Simulation summary

1. AgAu4Pd (P-6m2): PET-OMat-S (machine-learned potential) GH 17.36 GPa, aggregate Young's modulus Y (VRH) 49.82 GPa, elastic stiffness coefficient c11 170.3 GPa, elastic stiffness coefficient c12 132.5 GPa, elastic stiffness coefficient c13 75.56 GPa, elastic stiffness coefficient c33 234.8 GPa
2. In2PAs (F-43m): MACE-MPA-0 (machine-learned potential) GH 24.12 GPa, aggregate Young's modulus Y (VRH) 63.84 GPa, elastic stiffness coefficient c11 79.22 GPa, elastic stiffness coefficient c12 50.94 GPa, elastic stiffness coefficient c44 34.48 GPa
3. hexagonal Cr4GaSiC2 (P-6m2, no. 187): PET-OMat-S (machine-learned potential) GH 106.9 GPa, aggregate Young's modulus Y (VRH) 268.4 GPa, elastic stiffness coefficient c11 304.8 GPa, elastic stiffness coefficient c12 98.94 GPa, elastic stiffness coefficient c13 130.9 GPa, elastic stiffness coefficient c33 321.0 GPa
4. Ga3As2Bi (I-4m2): r²SCAN GH 36.22 GPa, aggregate Young's modulus Y (VRH) 90.29 GPa, elastic stiffness coefficient c11 114.2 GPa, elastic stiffness coefficient c12 22.42 GPa, elastic stiffness coefficient c13 41.49 GPa, elastic stiffness coefficient c33 95.06 GPa
5. tetragonal ordered Hg0.8Zn0.2Te (I-4m2, no. 119): PET-OMAD-S (machine-learned potential) GH 13.67 GPa, aggregate Young's modulus Y (VRH) 36.98 GPa, elastic stiffness coefficient c11 64.22 GPa, elastic stiffness coefficient c12 24.46 GPa, elastic stiffness coefficient c13 36.47 GPa, elastic stiffness coefficient c33 54.58 GPa
6. orthorhombic Mn-Fe compound Mn2Fe3 (Fmmm, no. 69): MEAM (force field) GH 71.98 GPa, aggregate Young's modulus Y (VRH) 187.7 GPa, νH 0.304, speed of sound (longitudinal, polycrystalline) 5.752 km/s, polycrystalline shear wave velocity 3.055 km/s, Debye temperature from elastic constants 444.6 K
7. Mg2Sb (I4/mmm): PET-OMAD-S (machine-learned potential) GH 16.92 GPa, aggregate Young's modulus Y (VRH) 45.19 GPa, elastic stiffness coefficient c11 77.54 GPa, elastic stiffness coefficient c12 21.98 GPa, elastic stiffness coefficient c13 33.46 GPa, elastic stiffness coefficient c33 79.87 GPa
8. wurtzite cadmium selenide (P6_3mc, no. 186): AM05 GH 15.03 GPa, aggregate Young's modulus Y (VRH) 40.93 GPa, elastic stiffness coefficient c11 70.97 GPa, elastic stiffness coefficient c12 41.58 GPa, elastic stiffness coefficient c13 34.80 GPa; vs experiment: shear modulus 15.29 GPa (polycrystal, 295 K, from pulse-echo speeds of sound), Young's modulus 50 GPa, C11 74.1 GPa (hexagonal, single crystal, 298 K), C12 45.16 GPa (hexagonal, single crystal, 298 K), C13 39.3 GPa (single crystal, 298 K)
9. tetragonal Fe-Co-Cu compound Fe2Co3Cu3 (P-4m2, no. 115): SevenNet-0 (machine-learned potential) GH 45.12 GPa, aggregate Young's modulus Y (VRH) 124.3 GPa, elastic stiffness coefficient c11 211.5 GPa, elastic stiffness coefficient c12 161.3 GPa, elastic stiffness coefficient c13 150.1 GPa, elastic stiffness coefficient c33 190.3 GPa
10. BaSrHf2O6 (P4/mmm), on the lattice of BaSrTi2O6: GGA-PBE GH 137.4 GPa, aggregate Young's modulus Y (VRH) 356.2 GPa, elastic stiffness coefficient c11 597.9 GPa, elastic stiffness coefficient c12 138.5 GPa, elastic stiffness coefficient c13 136.8 GPa
11. zinc blende tin carbide (F-43m, no. 216): PET-OMat-S (machine-learned potential) GH 87.62 GPa, aggregate Young's modulus Y (VRH) 211.0 GPa, elastic stiffness coefficient c11 198.3 GPa, elastic stiffness coefficient c12 79.01 GPa, elastic stiffness coefficient c44 113.4 GPa, νH 0.204
12. cubic Fe3RhN (iron rhodium nitride) (Pm-3m, no. 221): GGA-PBE (remark: doubtful) GH 73.11 GPa, aggregate Young's modulus Y (VRH) 195.6 GPa, elastic stiffness coefficient c11 333.8 GPa, elastic stiffness coefficient c12 134.9 GPa, elastic stiffness coefficient c44 59.40 GPa, νH 0.338
13. Ag (Fm-3m): CHGNet 0.3.0 (machine-learned potential) GH 16.84 GPa, aggregate Young's modulus Y (VRH) 46.95 GPa, elastic stiffness coefficient c11 87.54 GPa, elastic stiffness coefficient c12 66.95 GPa, elastic stiffness coefficient c44 23.42 GPa, νH 0.394; vs experiment: shear modulus 30.3 GPa (293 K, isotropic aggregate), Young's modulus 83 GPa (bulk reference value), C11 122.2 GPa (fcc, single crystal, 298 K, adiabatic), C12 93.4 GPa (A1, single crystal, 298 K, adiabatic), C44 46 GPa (cubic, single crystal, 298 K), Poisson's ratio 0.38 (bulk)
14. cubic CuIn5Se8 (copper indium selenide) (F-43m, no. 216): SevenNet-l3i5 (machine-learned potential) GH 13.65 GPa, aggregate Young's modulus Y (VRH) 37.70 GPa, elastic stiffness coefficient c11 60.10 GPa, elastic stiffness coefficient c12 48.89 GPa, elastic stiffness coefficient c44 24.41 GPa, νH 0.381
15. hexagonal Cd-Al compound CdAl3 (P-6m2, no. 187): DFT-LDA GH 24.44 GPa, aggregate Young's modulus Y (VRH) 66.47 GPa, elastic stiffness coefficient c11 109.1 GPa, elastic stiffness coefficient c12 64.47 GPa, elastic stiffness coefficient c13 64.08 GPa, elastic stiffness coefficient c33 107.3 GPa
16. rhombohedral HfSiC2 (R3m, no. 160): PET-OMat-S+D3(BJ) (machine-learned potential) GH 46.11 GPa, aggregate Young's modulus Y (VRH) 126.7 GPa, elastic stiffness coefficient c11 283.6 GPa, elastic stiffness coefficient c12 93.62 GPa, elastic stiffness coefficient c13 99.81 GPa, elastic stiffness coefficient c33 362.4 GPa